Computed values

Calculations on the point defect S_Se⁰ in a sheet of Sn₃S₄Se₂ (36-atom simulation cell) with HSE yield a calculated widest gap near the Fermi level of 2.034 eV and a calculated gap between filled and empty levels of 2.034 eV.

With r²SCAN, we obtain for the (311) surface of RuRh3 [Pm-3m] (9.1 Å film) a work function of 4.79 eV.

Calculations on the point defect Sb_Zn in ZnTi₂N MAX phase (1 of 8 replaced) with r²SCAN+SOC (remark: doubtful: it includes the strain energy of another functional's geometry) yield a substitution energy of -1.16 eV.

Calculations on a (001)-cut slab of InAg₅Au₆ (approximately 12 Å in thickness, {110}-oriented with respect to the parent tetragonal axes) with r²SCAN yield a work function of 4.57 eV.

Calculations on calcium metavanadate [C2/m] with r²SCAN yield a lattice constant a of 10.13 Å, a lattice constant b of 3.637 Å and a lattice constant c of 7.130 Å. Experiment gives it a = 10.049, b = 3.671, c = 7.033 Å (powder XRD, on the paper's own axes).

With r²SCAN, we obtain for the (112̄0) AlZn₂Ba surface [R3m] (4.3 Å slab) a work function of 3.21 eV.

With SevenNet-l3i5 (machine-learned potential), we obtain for orthorhombic yttrium indate a shear modulus (Hill average) of 52.57 GPa, a Young's modulus (Hill average) of 140.7 GPa and a Poisson's ratio (Hill average) of 0.338.

With HSE, we obtain for the (0 1 0) Bi₂RbBr₇ surface [P1̄] (9.1 Å slab) an ionization energy of 7.49 eV.

Calculations on the point defect Te_S⁰ (next to 3 Bi and 3 Sb) in Bi₃SbS₃Te₃ [Cm] (30-atom cell, chemical potentials of the pure elements) with r²SCAN+D3(BJ)-ATM yield a formation energy of 0.63 eV.

Calculations on Pd₂YSi₂ [I4/mmm] with HSE12s yield a density of states within about 0.4 eV of the Fermi level of 0.371 states/eV per atom.

Calculations on Pt₄Ir₃CoSi₄ [I4̄2m] with LDA (remark: doubtful: it includes the strain energy of another functional's geometry) yield a formation energy of -0.51 eV/atom.

With r²SCAN, we obtain for the point defect Bᵢ⁰ in Mo₁₅Nb [Pm3̄m] (32-atom supercell, Nb-rich conditions) a formation energy of 1.77 eV.

Calculations on the point defect Hf_Y in AlFe₃Y₂ [R3̄m] (1 of 8 replaced) with GGA-PBEsol yield a density of states within about 0.4 eV of the Fermi level of 0.961 states/eV per atom, a spin polarisation near the Fermi level of -20.69 %, a net spin moment of the cell of 14.51 μB and a largest spin moment on one atom of 1.587 μB.

With GGA-PBEsol, we obtain for the (101̄1) Fe₃Ge₂ surface [R3̄m] (8.3 Å slab) a work function of 4.70 eV.

With optB86b-vdW, we obtain for the (1 1 0) Ni₂ZrSc surface [Fm3̄m] (8.9 Å slab) (remark: doubtful: it includes the strain energy of another functional's geometry) a surface energy of 1.60 J/m2.

Calculations on the (1 0 0) AuZr₂C surface [Cmcm] (8.1 Å slab) with HISS (remark: doubtful: it includes the strain energy of another functional's geometry) yield a surface energy of 2.39 J/m2.

With MS-B86bl, we obtain for Cd substituting for Mg in MgTiGa2 [P4/mmm] (1 in 8) (remark: doubtful: it includes the strain energy of another functional's geometry) a substitution energy of 0.30 eV.

Calculations on the point defect V_Ti⁰ (site 6 of 6) in NiPtTi₆Si₈ [Pm] (32-atom cell, chemical potentials of the pure elements) with OFR2 (remark: doubtful: it includes the strain energy of another functional's geometry) yield a formation energy of 1.89 eV.

Calculations on the (1 0 0) AlCoNb surface [Pnma] (9.0 Å slab) with MACE-MPA-0 (machine-learned potential) yield a surface energy of 2.23 J/m2.

Calculations on the point defect V_W⁰ in MoWTaP₃ [R3] (24-atom simulation cell) with SG4 yield a density of states within about 0.4 eV of the Fermi level of 0.357 states/eV per atom.

Calculations on the point defect In_Hf⁰ in InHf₆N [R3̄] (32-atom simulation cell) with GGA-PBEsol yield a density of states within about 0.4 eV of the Fermi level of 0.812 states/eV per atom.

With vdW-DF-C09, we obtain for a (001)-cut slab of Al₈Rh₂Fe (thickness: approx. 11 Å, indexing: ordered cell, substitution: In for outermost Al) (remark: doubtful) a spin polarisation near the Fermi level of 5.78 % and a largest spin moment on one atom of 0.328 μB.

Calculations on the (0 0 1) ScAsSe surface [Pnma] (13.6 Å slab) with HISS yield an ionization energy of 5.21 eV.

With optB88-vdW, we obtain for ordered Cd₀.₇₅Zn₀.₂₅Te₀.₇₅Se₀.₂₅ [Cm] a mean electron effective mass of 0.06 m_e.